First-principles data

When Sr3Al2Ge2 (Immm) is calculated with r²SCAN, the unit-cell parameter a is 4.234 angstrom, the b lattice parameter is 4.871 angstrom, the c is 19.23 angstrom, the D_calc is 3.870 g/cm³, the average nearest-neighbor distance is 2.905 angstrom and the shortest Sr–neighbor distance in the first coordination shell is 3.329 angstrom.
We ran mBEEF on Sr2RuMnO6 (No. 87) (remark: not the ground state) and found that its theoretical band-gap energy is 0.00 eV.
When CoNiGa2 (No. 6) is calculated with r²SCAN, the R at 589 nm is 41.88 %, the real refractive index (589 nm) is 2.729, the k (589 nm) is 2.209, the real refractive index (193 nm) is 1.668 and the k (193 nm) is 2.752.
When In5C3N (No. 186) is calculated with BEEF-vdW, the ΔEf is 0.81 eV atom⁻¹.
We ran SevenNet-l3i5 (machine-learned potential) on Ca2LaGaCu2Se6 (No. 6) and found that its ΔEf is -1.16 eV atom⁻¹.
When BaSr2RuSb2O6 (No. 156) (+3% (0001) biaxial strain) is calculated with HSE06, the theoretical band-gap energy is 0.00 eV.
We ran SCAN+rVV10 on NpIr2 (R-3m) (remark: doubtful: it includes the strain energy of another functional's geometry) and found that its ΔEf is -0.36 eV atom⁻¹.
When Hf5ZrAlAs2 (No. 38) is calculated with vdW-DF-C09 (remark: doubtful: it includes the strain energy of another functional's geometry), the ΔEf is -0.64 eV atom⁻¹.
We ran HSE06 on InBiO4 (No. 63) and found that its D_calc is 6.973 g/cm³, its average nearest-neighbor distance is 2.002 angstrom, its unit-cell parameter a is 5.887 angstrom, its b lattice parameter is 9.255 angstrom, its c is 6.779 angstrom and its average of the 4 shortest interatomic distances from the Bi site is 1.990 angstrom.
We ran LAK on alpha-Ti (P63/mmc) (+0.5% biaxial strain in the (11-20) plane) and found that its theoretical band-gap energy is 0.00 eV. Experiment gives unstrained Ti (P63/mmc) a band gap of 0 eV (a metal, no gap).
When Ca2Ni4AgAs3 (No. 115) is calculated with PBEsol, the softest optical mode frequency at q = 0 (negative if unstable) is 60.57 cm-1.
When TiV3W8 (No. 115) is calculated with MN15-L (remark: doubtful), the net spin moment is 0.24 Bohr magnetons per atom.
When In2Al4As5P (No. 156) (using the Ga2Al4As5P cell parameters) is calculated with PBEsol, the elastic stiffness c33 is 166.8 GPa, the elastic stiffness c44 is 25.47 GPa, the Poisson's ratio (Voigt–Reuss–Hill average) is 0.343, the longitudinal sound velocity vl (polycrystalline) is 5.427 km s⁻¹, the transverse sound velocity vt of the polycrystalline aggregate is 2.651 km s⁻¹ and the Debye temperature from elastic constants is 314.5 K.
When RbLi2YCl6 (No. 148) is calculated with PBEsol (remark: doubtful), the harmonic average of the effective mass of holes over crystal directions is 1.433 m₀.
We ran GW (G0W0@HSE06) on InAlP2 (No. 156) and found that its theoretical band-gap energy is 2.46 eV. In the lab, Al0.5In0.5P (alloy, F-43m) shows a smallest direct gap of 2.69 eV (film, 5 K).
When Al2Se3S2 (No. 8) (under uniaxial strain of +2% in the [010] direction) is calculated with r²SCAN, the CBM effective mass is 0.68 m₀.
We ran HSE06 on B5P2AsSb2 (No. 160) and found that its theoretical band-gap energy is 0.99 eV.
We ran HSE06+D3(BJ) on C18Br6 (No. 43) (4.5 GPa) and found that its softest optical mode frequency at q = 0 (negative if unstable) is 23.16 cm-1.
When RbMg2Zn2As3 (No. 115) is calculated with HSE06 (remark: doubtful: it includes the strain energy of another functional's geometry), the ΔEf is -0.59 eV atom⁻¹.
We ran revTPSS on BaTiO3 (Amm2) (+3% shear strain between [010] and [100]) (remark: doubtful) and found that its theoretical minimum direct band gap is 1.807 eV. Experiment gives unstrained BaTiO3 (tetragonal, P4mm) a smallest direct gap of 3.05 eV (single crystal, 298 K, from k^2 extrapolation, optical absorption edge).
We ran r²SCAN on CsHAs2MoO9 (No. 14) and found that its G_Hill is 10.79 GPa, its aggregate Young's modulus Y (VRH) is 27.49 GPa, its Poisson's ratio (Voigt–Reuss–Hill average) is 0.273, its longitudinal sound velocity vl (polycrystalline) is 3.033 km s⁻¹, its transverse sound velocity vt of the polycrystalline aggregate is 1.694 km s⁻¹ and its Debye temperature from elastic constants is 220.5 K.
We ran MS2 on Hf3NbO8 (No. 115) (-0.75% (001) biaxial strain) and found that its strain energy per atom is 2.653 meV per atom and its mean biaxial stress (tension positive) is -4.732 GPa.
When Cd3ZnS3Se (No. 123) is calculated with PBEsol, the bulk modulus is 83 GPa.
When HfZrIr2Co2In2 (P-4m2) (-2.4% biaxial strain in the (001) plane) is calculated with r²SCAN, the theoretical band-gap energy is 0.00 eV.
We ran r²SCAN+rVV10 on KMgBiI6 (No. 149) (+1% (0001) biaxial strain) (remark: doubtful) and found that its harmonic average of the effective mass of holes over crystal directions is 1.895 m₀.
When MgCo2B2 (No. 139) is calculated with r²SCAN, the softest optical mode frequency at q = 0 (negative if unstable) is 241.4 cm-1.
We ran PET-MAD-S 1.6+D3(BJ) (machine-learned potential) on C4H6O2S2 (P-1) (at 6 GPa) and found that its atomic volume is 8.4 A^3/atom. In the lab, C4H6O2S2 (P-1) at ambient pressure shows a volume of 10.92 Å³/atom (153 K, diffraction).
When CaLi (Pm-3m) is calculated with HSE12s+SOC, the bulk modulus is 16 GPa.
When Ga2SbP (No. 26) (using the Ga2AsP cell parameters) is calculated with PBEsol (remark: doubtful: the gap is so narrow that the bands may be inverted), the harmonic average of the effective mass of holes over crystal directions is 0.207 m₀.
We ran r²SCAN-L on Fe2Al9 (No. 14) and found that its density of states within about 0.4 eV of the Fermi energy is 0.469 states/eV per atom.
When ScO2 (Fm-3m) is calculated with LDA, the density of states within about 0.2 eV of the Fermi energy is 0.995 states/eV per atom, the average Fermi velocity is 2.885 10⁵ m/s and the ΔE (vs. C2/m phase) is 350.3 meV per atom.
When I2Br (No. 5) is calculated with r²SCAN+D3(BJ), the shortest I–neighbor distance in the first coordination shell is 2.713 angstrom and the largest I–ligand distance in the first coordination shell is 2.883 angstrom.